DFT results

compound & space group & method & remark & result & experimental value \\
\hline
MgHg$_{3}$S$_{3}$O & #156 & PBEsol & doubtful & Hill-averaged shear modulus G$_{H}$ 10.87 GPa; Young's modulus (Voigt–Reuss–Hill average) 30.88 GPa; elastic stiffness coefficient c$_{11}$ 76.68 GPa; elastic stiffness coefficient c$_{12}$ 56.90 GPa; elastic stiffness coefficient c$_{13}$ 53.51 GPa; elastic stiffness coefficient c$_{33}$ 99.27 GPa & - \\
cubic BaSnO$_{3}$ & #221 & revPBE & doubtful & Hill-averaged shear modulus G$_{H}$ 86.38 GPa; Young's modulus (Voigt–Reuss–Hill average) 208.3 GPa; elastic stiffness coefficient c$_{11}$ 236.0 GPa; elastic stiffness coefficient c$_{12}$ 58.91 GPa; elastic stiffness coefficient c$_{44}$ 84.96 GPa; VRH Poisson's ratio 0.206 & shear modulus = 99.9 GPa (ceramic, 298 K, 95% dense), Young's modulus = 244 GPa (cubic, ceramic), Poisson's ratio = 0.221 (polycrystal, 95% dense, ultrasonic pulse-echo) \\
ordered CdS$_{0.75}$Te$_{0.25}$ & #25 & PET-OMat-S (machine-learned potential) & - & Hill-averaged shear modulus G$_{H}$ 16.17 GPa; Young's modulus (Voigt–Reuss–Hill average) 43.53 GPa; maximum phonon frequency at Γ (simulation cell) 265.5 cm⁻¹; VRH Poisson's ratio 0.346; longitudinal acoustic velocity (polycrystalline average) 3.736 km/s; isotropic aggregate V$_{S}$ 1.814 km/s & - \\
Cu2GaAlO4 & Pnnm & PBEsol & - & Hill-averaged shear modulus G$_{H}$ 70.98 GPa; Young's modulus (Voigt–Reuss–Hill average) 187.5 GPa; VRH Poisson's ratio 0.321; longitudinal acoustic velocity (polycrystalline average) 6.860 km/s; isotropic aggregate V$_{S}$ 3.522 km/s & - \\
ordered InP$_{0.5}$Sb$_{0.5}$ & #156 & PET-OMAD-S (machine-learned potential) & - & Hill-averaged shear modulus G$_{H}$ 21.10 GPa; Young's modulus (Voigt–Reuss–Hill average) 55.50 GPa; elastic stiffness coefficient c$_{11}$ 78.02 GPa; elastic stiffness coefficient c$_{12}$ 38.44 GPa; elastic stiffness coefficient c$_{13}$ 29.87 GPa; elastic stiffness coefficient c$_{33}$ 98.87 GPa & - \\
MoW$_{3}$Ge$_{4}$Si$_{4}$ & #107 & PET-OMat-S (machine-learned potential) & - & Hill-averaged shear modulus G$_{H}$ 137.6 GPa; Young's modulus (Voigt–Reuss–Hill average) 330.5 GPa; elastic stiffness coefficient c$_{11}$ 399.8 GPa; elastic stiffness coefficient c$_{12}$ 52.45 GPa; elastic stiffness coefficient c$_{13}$ 90.75 GPa; elastic stiffness coefficient c$_{33}$ 390.9 GPa & - \\
Al$_{2}$In$_{4}$As$_{5}$P & #1 & PET-OMat-S (machine-learned potential) & - & Hill-averaged shear modulus G$_{H}$ 30.50 GPa; Young's modulus (Voigt–Reuss–Hill average) 77.36 GPa; maximum phonon frequency at Γ (simulation cell) 381.8 cm⁻¹; excess enthalpy over a mechanical mixture of Cm In$_{6}$As$_{5}$P and Cm Al$_{6}$As$_{5}$P 4.977 meV/atom; VRH Poisson's ratio 0.268; empirically estimated Vickers hardness 4.606 GPa & - \\
B$_{2}$SbAs & #115 & PET-OMAD-S (machine-learned potential) & - & Hill-averaged shear modulus G$_{H}$ 83.11 GPa; Young's modulus (Voigt–Reuss–Hill average) 200.8 GPa; excess enthalpy over a mechanical mixture of F$\bar{4}$3m BSb and F$\bar{4}$3m BAs 53.53 meV/atom; VRH Poisson's ratio 0.208; longitudinal acoustic velocity (polycrystalline average) 6.236 km/s; isotropic aggregate V$_{S}$ 3.788 km/s & - \\
ScNbSi2 & Pmn21 & PET-OMat-S (machine-learned potential) & - & Hill-averaged shear modulus G$_{H}$ 85.67 GPa; Young's modulus (Voigt–Reuss–Hill average) 212.1 GPa; VRH Poisson's ratio 0.238; longitudinal acoustic velocity (polycrystalline average) 7.176 km/s; isotropic aggregate V$_{S}$ 4.207 km/s; Debye temperature from elastic constants 543.9 K & - \\
CdCl$_{2}$ & #164 & PBE+D3(BJ) & - & Hill-averaged shear modulus G$_{H}$ 9.83 GPa; Young's modulus (Voigt–Reuss–Hill average) 25.45 GPa; elastic stiffness coefficient c$_{11}$ 54.82 GPa; elastic stiffness coefficient c$_{12}$ 21.68 GPa; elastic stiffness coefficient c$_{13}$ 10.26 GPa; elastic stiffness coefficient c$_{33}$ 20.09 GPa & - \\
NaY$_{2}$CuS$_{4}$ & #63 & PET-OMAD-S (machine-learned potential) & - & Hill-averaged shear modulus G$_{H}$ 32.72 GPa; Young's modulus (Voigt–Reuss–Hill average) 82.58 GPa; maximum phonon frequency at Γ (simulation cell) 335.6 cm⁻¹ & - \\
Mn$_{3}$CoIr$_{2}$Ge$_{6}$ & #65 & MACE-MPA-0 (machine-learned potential) & - & Hill-averaged shear modulus G$_{H}$ 72.06 GPa; Young's modulus (Voigt–Reuss–Hill average) 184.2 GPa; maximum phonon frequency at Γ (simulation cell) 273.3 cm⁻¹; VRH Poisson's ratio 0.278; longitudinal acoustic velocity (polycrystalline average) 5.029 km/s; isotropic aggregate V$_{S}$ 2.787 km/s & - \\
TaMoIr$_{2}$Si$_{2}$ & #26 & SevenNet-l3i5 (machine-learned potential) & - & Hill-averaged shear modulus G$_{H}$ 58.12 GPa; Young's modulus (Voigt–Reuss–Hill average) 160.8 GPa; VRH Poisson's ratio 0.383; longitudinal acoustic velocity (polycrystalline average) 4.767 km/s; isotropic aggregate V$_{S}$ 2.076 km/s; Debye temperature from elastic constants 284.8 K & - \\
BaSrTiSnO6 & F-43m & rigid-ion Morse (force field) & - & Hill-averaged shear modulus G$_{H}$ 90.58 GPa; Young's modulus (Voigt–Reuss–Hill average) 228.6 GPa; maximum phonon frequency at Γ (simulation cell) 832.7 cm⁻¹; VRH Poisson's ratio 0.262; longitudinal acoustic velocity (polycrystalline average) 6.734 km/s; isotropic aggregate V$_{S}$ 3.825 km/s & - \\
Ti$_{2}$Ni$_{2}$GeSi & #11 & MACE-MPA-0 (machine-learned potential) & - & Hill-averaged shear modulus G$_{H}$ 79.53 GPa; Young's modulus (Voigt–Reuss–Hill average) 204.9 GPa; VRH Poisson's ratio 0.288; longitudinal acoustic velocity (polycrystalline average) 6.489 km/s; isotropic aggregate V$_{S}$ 3.540 km/s; Debye temperature from elastic constants 491.4 K & - \\
Na$_{3}$LiNb$_{4}$O$_{12}$ & #146 & SevenNet-l3i5 (machine-learned potential) & - & Hill-averaged shear modulus G$_{H}$ 26.16 GPa; Young's modulus (Voigt–Reuss–Hill average) 71.40 GPa; maximum phonon frequency at Γ (simulation cell) 873.4 cm⁻¹; excess enthalpy over a mechanical mixture of R3c LiNbO$_{3}$ and R3c NaNbO$_{3}$ 10.15 meV/atom; VRH Poisson's ratio 0.365; longitudinal acoustic velocity (polycrystalline average) 5.343 km/s & - \\
cubic perovskite SrSnO$_{3}$ & - & MACE-MPA-0+D3(BJ) (machine-learned potential) & - & Hill-averaged shear modulus G$_{H}$ 89.07 GPa; Young's modulus (Voigt–Reuss–Hill average) 222.5 GPa; elastic stiffness coefficient c$_{11}$ 292.8 GPa; elastic stiffness coefficient c$_{12}$ 75.18 GPa; elastic stiffness coefficient c$_{44}$ 77.90 GPa; VRH Poisson's ratio 0.249 & - \\
BiSbSTe2 & R3m & PET-OMat-S+D3(BJ) (machine-learned potential) & - & Hill-averaged shear modulus G$_{H}$ 16.87 GPa; Young's modulus (Voigt–Reuss–Hill average) 44.24 GPa; elastic stiffness coefficient c$_{11}$ 67.10 GPa; elastic stiffness coefficient c$_{12}$ 27.74 GPa; elastic stiffness coefficient c$_{13}$ 29.03 GPa; elastic stiffness coefficient c$_{33}$ 49.22 GPa & - \\
Hf$_{2}$TiC$_{3}$ & #164 & PET-MAD-S 1.6 (machine-learned potential) & - & Hill-averaged shear modulus G$_{H}$ 176.9 GPa; Young's modulus (Voigt–Reuss–Hill average) 419.4 GPa; elastic stiffness coefficient c$_{11}$ 458.8 GPa; elastic stiffness coefficient c$_{12}$ 107.5 GPa; elastic stiffness coefficient c$_{13}$ 108.6 GPa; elastic stiffness coefficient c$_{33}$ 432.4 GPa & - \\
Si5C3 & P-43m & PET-OMat-S (machine-learned potential) & - & Hill-averaged shear modulus G$_{H}$ 123.0 GPa; Young's modulus (Voigt–Reuss–Hill average) 293.0 GPa; alloy formation energy referenced to the Fd$\bar{3}$m phases of silicon and carbon 136.5 meV/atom; VRH Poisson's ratio 0.191; empirically estimated Vickers hardness 18.57 GPa; longitudinal acoustic velocity (polycrystalline average) 10.57 km/s & - \\
Fe$_{5}$Ni & #65 & EAM (force field) & - & Hill-averaged shear modulus G$_{H}$ 70.06 GPa; Young's modulus (Voigt–Reuss–Hill average) 184.0 GPa; VRH Poisson's ratio 0.313; longitudinal acoustic velocity (polycrystalline average) 5.674 km/s; isotropic aggregate V$_{S}$ 2.960 km/s; Debye temperature from elastic constants 434.4 K & - \\
Mg3Sn2PbS3Se3 & Cm & PET-OMat-S (machine-learned potential) & - & Hill-averaged shear modulus G$_{H}$ 26.85 GPa; Young's modulus (Voigt–Reuss–Hill average) 68.74 GPa; maximum phonon frequency at Γ (simulation cell) 232.5 cm⁻¹; excess enthalpy over a mechanical mixture of R3m MgPbSSe and R3m MgSnSSe 0.387 meV/atom & - \\
Na$_{4}$MnFeCl$_{8}$ & #10 & MACE-MPA-0 (machine-learned potential) & - & Hill-averaged shear modulus G$_{H}$ 9.36 GPa; Young's modulus (Voigt–Reuss–Hill average) 24.41 GPa; VRH Poisson's ratio 0.304 & - \\
chalcopyrite MgSiP2 & I-42d & r2SCAN & - & Hill-averaged shear modulus G$_{H}$ 38.43 GPa; Young's modulus (Voigt–Reuss–Hill average) 99.38 GPa; elastic stiffness coefficient c$_{11}$ 130.7 GPa; elastic stiffness coefficient c$_{12}$ 54.84 GPa; elastic stiffness coefficient c$_{13}$ 66.88 GPa; elastic stiffness coefficient c$_{33}$ 89.99 GPa & - \\